Calculated properties

formula	symmetry	case	experiment	functional	remark	result
ordered Ga$_{0.2}$Al$_{0.8}$N	#12	neutral aluminum vacancy (site 2 of 2), 30-site supercell	-	DFT-PBE	-	mean radial displacement of the defect's first coordination shell (positive outward) 0.123 Å; max. displacement of host atoms 0.143 Å
MoRu2Al	Fm-3m	In substituting for Al, 1 in 8	-	SCAN	doubtful: it includes the strain energy of another functional's geometry	ΔE$_{sub}$ 2.26 eV
hexagonal Na$_3$Bi(0001) surface	#194	4.8 Å thin film	Na3Bi (bilayer (two triple layers), (001) oriented, P63/mmc): band gap = 0.41 eV (few layers, film, 2 layers, 5 K, scanning tunnelling spectroscopy)	DFT-HSE06	-	calculated E$_{gap}$ 0.58 eV
Sc$_5$InN$_6$	#65	germanium-for-nitrogen substitution (site 3 of 4), on 1 of 12 sublattice sites	-	DFT (LDA)	doubtful	total spin magnetic moment of the cell 0.368 μ_B; largest local spin magnetic moment μ$_{spin}$ 0.067 μ_B
Sr$_2$TiSnO$_6$(1 0 0) surface	#87	5.6 Å thin film	-	DFT-r2SCAN	-	γ$_{surf}$ 1.09 J/m²
AlN	-	film, in (110) orientation,, ~9 Å thick, outermost Al replaced by Ga	-	PBE0@PBE	-	electron affinity χ 3.58 eV
IrInBi	F-43m	-	-	DFT (LDA)	-	density of states within about 0.2 eV of the Fermi energy 0.447 states/eV per atom; mean Fermi speed 6.995 10⁵ m/s
ordered Ga$_{0.5}$Al$_{0.5}$Sb	#8	neutral antimony interstitial, 36-site supercell	-	DFT (LDA)	-	max. displacement of host atoms 2.116 Å
CsCl-type ScRu	-	zirconium-for-scandium substitution, 6.25% Zr-doped	-	DFT-r2SCAN	-	density of states within about 0.4 eV of the Fermi energy 0.761 states/eV per atom
BaCd$_2$Sb$_2$(10-11) surface	#164	11.0 Å thin film	-	DFT (LDA)	-	calculated E$_{gap}$ 0.52 eV
ZrWSi(0 1 0) surface	#46	6.2 Å thin film	-	PW91	doubtful: it includes the strain energy of another functional's geometry	γ$_{surf}$ 2.82 J/m²
VNbO4	I41md	(110) surface, 9.4 Å film	-	WC	-	vacuum work function 5.08 eV
MoSeTe	P-3m1	sheet, 2 layers	-	rVV10	-	ionization potential 5.56 eV
Co$_2$AlFe	#123	-	CoFe0.5Al0.5 (Pm-3m): ordered moment = 2.68 μB (film, 10 nm, for Fe, 300 K, XMCD sum rules)	DFT (LDA)	-	largest local spin magnetic moment μ$_{spin}$ 2.526 μ_B; ΔH$_{mix}$ relative to CoFe (Pm-3m) and CoAl (Pm-3m) 13.04 meV atom⁻¹
Ti$_8$C$_3$N	#21	-	-	DFT-PBE	doubtful: it includes the strain energy of another functional's geometry	ΔE$_f$ -0.81 eV atom⁻¹
Cu$_3$Al$_5$	#25	gallium-for-aluminum substitution (site 3 of 4), 5% Ga-doped	-	DFT-PBE	-	density of states within about 0.4 eV of the Fermi energy 0.328 states/eV per atom
ordered Cd$_{0.75}$Zn$_{0.25}$Te$_{0.25}$S$_{0.25}$Se$_{0.5}$	#8	-	-	GLLB-SC	-	conduction-band effective mass 0.12 m_e
ordered GeS$_{0.75}$Se$_{1.25}$(1 0 0) surface	#5	10.2 Å thin film	-	PBE0@PBE	-	calculated E$_g$^dir 2.856 eV
Nb$_3$CN$_2$(0 1 0) surface	#71	8.8 Å thin film	-	PET-OMAD-S (machine-learned potential)	-	γ$_{surf}$ 1.32 J/m²
gamma-ZnCl$_2$	-	2D form, number of layers: 2	-	HSE06@PBE	-	calculated E$_{gap}$ 5.52 eV
InGa3As2Sb2	P3m1	Sn substituting for As (next to 4 Ga), under +1.6% of biaxial strain in the (0001) plane, 12.5% Sn	-	optB88-vdW	-	calculated ε(lowest unoccupied) − ε(highest occupied) 0.000 eV
ordered MoS$_{0.5}$SeTe$_{0.5}$	#156	bromine-for-selenium substitution (site 1 of 2), on 1 of 8 sublattice sites	-	DFT (LDA)	doubtful: it includes the strain energy of another functional's geometry	ΔE$_{sub}$ 0.86 eV
ordered KTa$_{0.5}$Nb$_{0.5}$O$_3$	#123	neutral potassium vacancy, 30-site supercell	-	DFT-PBEsol	-	mean radial displacement of the defect's first coordination shell (positive outward) 0.023 Å; max. displacement of host atoms 0.086 Å
LaYO3	C2/m	(001) surface, 22.9 Å film	-	vdW-DF-C09	doubtful: it includes the strain energy of another functional's geometry	γ$_{surf}$ 1.07 J/m²
Co$_6$NiPtSi$_8$	#146	-	-	DFT-r2SCAN	-	density of states within about 0.4 eV of the Fermi energy 0.347 states/eV per atom
ordered Ge$_{0.125}$Si$_{0.875}$	#146	neutral silicon-on-germanium antisite, 32-site supercell	-	vdW-DF-C09	-	density of states within about 0.4 eV of the Fermi energy 0.124 states/eV per atom
marcasite-type FeSe$_2$	#58	-	formation enthalpy = -109 kJ/mol (give or take 0.052, at 298 K)	rSCAN	doubtful: it includes the strain energy of another functional's geometry	ΔE$_f$ -0.32 eV atom⁻¹
HfSiC$_2$	#160	neutral hafnium vacancy, pure-element reservoirs, 28-atom supercell	-	DFT-r2SCAN	doubtful: it includes the strain energy of another functional's geometry	E$_{form}$ 7.63 eV
Hf2TiS6	C2/m	sheet, 2 layers	-	rev-vdW-DF2	-	calculated E$_{gap}$ 0.51 eV
ordered Sc$_{0.4}$In$_{0.4}$Ga$_{0.2}$N	#160	oxygen-for-nitrogen substitution (next to 3 In and 3 Sc), on 1 of 20 sublattice sites	-	DFT-PBE	doubtful: it includes the strain energy of another functional's geometry	ΔE$_{sub}$ -2.47 eV
alpha-MgH$_2$(0 0 1) surface	-	15.0 Å thin film	-	PBE+D3	-	calculated E$_g$^dir 4.282 eV
β-Si$_3$N$_4$	#176	-	volume = 10.39 Å³/atom (200 K, diffraction)	PBE+D3(BJ)	-	average volume per atom 10.5 Å³/atom